- monoclinic KCu3S2 (space group C2/m): optB86b-vdW calculated band gap 0.5 eV [observed: band gap = 1.46 eV (powder, UV-vis absorption)]
- K3NaSn3Se8 (space group P4/nbm), on the r2SCAN+rVV10 structure: DD-RSH-CAM with spin-orbit coupling calculated band gap 2.9 eV [observed: K3NaSn3Se8 (tetragonal): band gap = 2.2 eV]
- carobbiite (potassium fluoride): vdW-DF3-opt2 TO phonon at Γ 194 cm⁻¹ [observed: zone-centre TO phonon = 190 cm⁻¹ (cubic)]
- cubic LiCu3TiS4 (space group P-43m), on the r2SCAN structure: DD-RSH-CAM with spin-orbit coupling calculated least direct gap 3.74 eV
- rock-salt barium monoxide (space group Fm-3m): PBE0 TO phonon at Γ 100 cm⁻¹ [observed: zone-centre TO phonon = 155 cm⁻¹ (rocksalt)]
- chalcopyrite copper indium selenide: SCAN energy of formation -0.5 eV per atom [observed: formation enthalpy = -200 kJ/mol]
- wurtzite magnesium telluride: r²SCAN, corrected for spin-orbit coupling energy of formation -1.1 eV per atom [observed: formation enthalpy = -208 kJ/mol (wurtzite (B4), 298 K)]
- Y3Fe5O12 (space group Ia-3d): r²SCAN+U energy of formation -2.6 eV per atom [observed: formation enthalpy = -4980 kJ/mol (cubic garnet, powder, 298 K, oxide melt drop solution calorimetry)]
- iron(II) aluminate spinel: LDA elastic constant C33 296 GPa, elastic constant C44 104 GPa, elastic constant C66 104 GPa [observed: C44 = 133.5 GPa (hercynite, spinel, single crystal, 298 K)]
- fluorite-type strontium dichloride (space group Fm-3m): LDA highest phonon at Γ with LO-TO splitting 236 cm⁻¹, LO phonon at Γ 236 cm⁻¹ [observed: zone-centre LO phonon = 243 cm⁻¹ (fluorite)]
- orthorhombic GdNi (space group Cmcm): r²SCAN+D3 spin moment of Gd 7.15 μB, spin moment of Ni 0.16 μB [observed: ordered moment = 0.11 μB (orthorhombic CrB type, for Ni, 25 K, Ni L2)]
- 3R-zirconium(II) chloride: HSE06 lattice constant c 22.389 Å [observed: a = 3.382, c = 19.38 Å (diffraction)]